Calculated properties

r2SCAN meta-GGA gives rhombohedral LiH$_{3}$N$_{3}$C$_{3}$S$_{3}$Cl in R3m, #160 a mean atomic volume of 16 Å³ per atom.

In experiments on Te0.4Se0.6 (alloy, P3121), the band gap is 1.25 eV (film, transmittance and reflectance). DD-r2SCANH predicts that monoclinic Se3 Te2 in Cc, #9 has a calculated energy gap of 1.3 eV.

r2SCAN+rVV10 predicts that monoclinic Se6 Sn1 Ta1 Zr1 in Cm, #8 has a mass per unit volume of 6.377 g/cc, an average nearest-neighbour interatomic distance of 2.631 Å, a lattice parameter a of 19.81 Å, a b lattice parameter of 3.690 Å, a lattice parameter c of 6.159 Å and an interaxial angle β in the conventional cell of 90.56 degrees.

DFT (PBEsol) predicts that hexagonal C2 Ga1 Sb1 Sc4 in P$\bar{6}$m2, #187 has a minimum optical phonon frequency ω$_{min}$ at the Γ point (imaginary modes negative) of 68.95 cm^-1.

OFR2 predicts that L12 ZrPt3 in Pm-3m has an electronic DOS in a window of about ±0.2 eV centered on the Fermi energy of 0.168 states/eV per atom.

HSE06 hybrid DFT predicts that Al2GeSe in I-42d (-2.4% biaxial strain in the (001) plane) has a calculated energy gap of 1.6 eV.

DFT (PBEsol) predicts that orthorhombic Hf1 Pt1 Ti2 in Ama2, #40 has a calculated energy gap of 0.0 eV.

HSE06 hybrid DFT predicts that hexagonal Hf2 N2 Se1 in P6$_{3}$/mmc, #194 has a calculated direct gap E$_{g}$,dir of 2.833 eV.

r2SCAN meta-GGA predicts that orthorhombic Co1 Rh1 Si1 Ti1 in Cmmm, #65 (ε$_{biax}$ = +2% in the (001) plane) has a mean atomic volume of 13 Å³ per atom.

HSE06 hybrid DFT predicts that rhombohedral Bi1 O6 Pb2 Sc1 in R$\bar{3}$, #148 (uniaxial strain ∥ [0001]: +0.75%) has an average lateral strain of -0.142 %.

r2SCAN meta-GGA predicts that In2SnGeTe4 in P1 (remark: doubtful: it includes the strain energy of another functional's geometry) has an E$_{form}$ of -0.2 eV/atom.

DFT (PBEsol) predicts that ZrPt2Ga in P42/mmc (remark: without LO-TO splitting) has a highest-frequency Γ mode without LO–TO splitting of 258 cm^-1.